Simulation summary

Within r2SCAN meta-GGA, tetragonal intermetallic ScCo2Al (space group P4/mmm) is found to have an average interband contribution to Im(ε) in the 800–2500 nm range of 19. tetragonal intermetallic CaZrPd2 (space group P4/mmm) was studied in r2SCAN meta-GGA, where its Vzz at the Ca nucleus equals -2.76 ×10²¹ V/m², its EFG asymmetry (Ca) equals 0.00, its unsigned quadrupole coupling constant (QCC) of Ca equals 2.72 MHz, its highest Ca NQR frequency equals 0.583 MHz, its Vzz at the Zr nucleus equals 4.36 ×10²¹ V/m² and its EFG asymmetry (Zr) equals 0.00. As measured, MgSc2Se4 (Fd-3m) has a band gap of 2.3 eV (powder, optical absorption). Within HSE06 hybrid DFT, tetragonal magnesium scandium selenide (MgSc2Se4) (space group I-42d) is found to have a calculated smallest direct band-gap energy Eg,dir of 1.91 eV and a calculated Eg (with SOC) of 1.86 eV. Within r2SCAN meta-GGA, hexagonal Y3IrPdAgIn3 (space group P-6) is found to have a bare intraband plasma frequency ħω_p of 3.57 eV, a minimum unscreened plasma energy over polarizations of 2.74 eV, a lowest plasmon energy of 12.51 eV, a localised surface plasmon Q factor (−ε1/ε2) for 633 nm light of 0.06, an opaque-surface solar absorptance α_sol of 43 % and a daylight transmittance of a 10 nm film of 25 %. Within r2SCAN meta-GGA, HfTa2Sb (space group Cmcm) is found to have an average interband contribution to Im(ε) in the 800–2500 nm range of 38. Within r²SCAN+rVV10, monoclinic La4BiSb2As (space group P2/m) is found to have an unsigned quadrupole coupling constant (QCC) of As of 3.47 MHz and a highest As NQR frequency of 1.75 MHz. Within r2SCAN meta-GGA, cubic vanadium gallium silicide (V6GaSi) (space group Pm-3) is found to have a μ0M of 0.26 T and a spin polarization ratio at the Fermi level of -41 %. Within r²SCAN+rVV10, monoclinic C7H14BiNO2S2 (space group P21) is found to have a dNN(H–C) of 1.09 Å, a dNN(C–O) of 1.23 Å, a dNN(N–C) of 1.47 Å, a dNN(C–S) of 1.83 Å and a dNN(Bi–O) of 2.32 Å.